According to r2SCAN meta-GGA, La3PdNi2 [#123] has a ρ of 7.739 g/cm3, a ⟨d_NN⟩ of 3.079 Å, an a-axis lattice constant of 3.568 Å, a unit cell dimension c of 10.79 Å and a first-shell ⟨d⟩ at the La site of 3.265 Å. At the LAK level, scheelite-type LuVO4 [I41/a] (+0.75% shear strain between [001] and [100]) shows a calculated E_g (direct) of 3.053 eV. Experimentally, unstrained LuVO4 (I41/amd) has a band gap of 3.79 eV (normal-incidence reflectance maximum). According to PBE+U, Mg2CdCo2O5 [#1] has a V/N of 10.6 Å³ per atom. According to r2SCAN meta-GGA, Ag3Cl5 [C2/m] (+3% uniaxial strain along [010]) has a V/N of 24.8 Å³ per atom. At the DFT (PBEsol) level, Y2ScZn6Al6 [#69] shows an incompressibility of 90 GPa. At the DSH level, MgVO3 [#63] shows an onset energy of strong light absorption (abs. coeff. 10/μm) of 7.580 eV, a 589 nm reflectivity of 5.446 %, a n(589 nm) of 1.609, an extinction coefficient κ (λ = 589 nm) of 0.000, a n(193 nm) of 1.759 and an extinction coefficient κ (λ = 193 nm) of 0.000. According to DFT (PBEsol), MoCo3B2 [#191] has a lowest Γ-point phonon frequency excluding acoustic modes (imaginary reported as negative) of 80.25 cm-1. According to rev-vdW-DF2, CrFBr2 [#71] (in the unit cell of CrFCl2) has a maximum local spin moment of 2.817 Bohr magnetons, a magneto-crystalline anisotropy energy per atom (positive values indicate an easy axis) of 0.024 meV atom⁻¹, a MCA energy density (+ easy axis, − easy plane) of 0.208 MJ/m³ and an orbital magnetic moment of the most magnetic element of -0.002 Bohr magnetons. According to vdW-DF3-opt1, NbMoCo [P1] (remark: doubtful: it includes the strain energy of another functional's geometry) has a total-energy difference E − E(ordered I4mm) of 59.01 meV atom⁻¹. At the r2SCAN+rVV10 level, W2MoS4Te2 [Cm] (remark: doubtful: it includes the strain energy of another functional's geometry) shows a ΔH_f of -0.68 eV per atom. According to HSE06 hybrid DFT, Ru3Pt2NiAl2 [P4/mmm] has a mean density of states in a window of roughly ±0.2 eV centred on E_F of 0.588 states/eV per atom. At the HSE06+D3 level, Kr [#225] shows a calculated energy band gap of 8.65 eV. Experimentally, Kr (solid, Fm-3m) has a band gap of 11.6 eV (single crystal). At the HSE06 hybrid DFT level, Au2ScAsSe4 [#82] shows an electron effective mass of 0.41 m_0. According to HSE06 hybrid DFT, SrHg2P2 [#164] (remark: doubtful: it includes the strain energy of another functional's geometry) has a ΔH_f of -0.43 eV per atom. According to PET-OMAD-S+D3(BJ) (machine-learned potential), ZrPt2SSe5 [Cm] (remark: doubtful: it relaxed to a cell whose proportions differ from the given one's by over 8%) has a V/N of 19.7 Å³ per atom. According to PBEsol+SOC, ZrTiNbSb [#139] has a mean density of states in a window of roughly ±0.2 eV centred on E_F of 0.721 states/eV per atom. According to MS1, Ga4B3As7 [#160] (biaxially strained by -2% in the (0001) plane) has a calculated E_g (direct) of 0.746 eV. At the r2SCAN meta-GGA level, VNi5 [#12] shows a ΔH_f of -0.13 eV per atom. According to LDA (VWN), Fe6AlGe [#187] (ISPIN = 1) (remark: doubtful: it includes the strain energy of another functional's geometry) has a total energy with respect to the ferromagnetically initialised solution of 102.2 meV per Fe atom. At the r2SCAN meta-GGA level, Ta3Ge [#82] (biaxially strained by -1.5% in the (001) plane) shows a relative change in the (001) interplanar spacing of 1.358 %. According to rVV10, ZrTaNbMoS8 [Pmm2] has a V/N of 20.4 Å³ per atom. According to PBEsol+SOC, Fe7InN2 [Fm-3m] has a mean density of states in a window of roughly ±0.2 eV centred on E_F of 1.274 states/eV per atom, a maximum local spin moment of 2.960 Bohr magnetons and a magnitude of the largest atomic orbital magnetic moment of 0.097 Bohr magnetons. According to HSE06 hybrid DFT, CdZnSSe [#186] (in the unit cell of MgZnSSe) has a calculated E_g (direct) of 2.490 eV and a median of the energy distribution of optical transitions of 7.114 eV. In experiments on Cd0.5Zn0.5S0.5Se0.5 (wurtzite, P63mc), the band gap is 2.45 eV (film, 300 K, optical transmission). At the HLE16 level, RbBrI6 [#166] shows a hole effective mass m_h* harmonically averaged over directions of 2.334 m_0.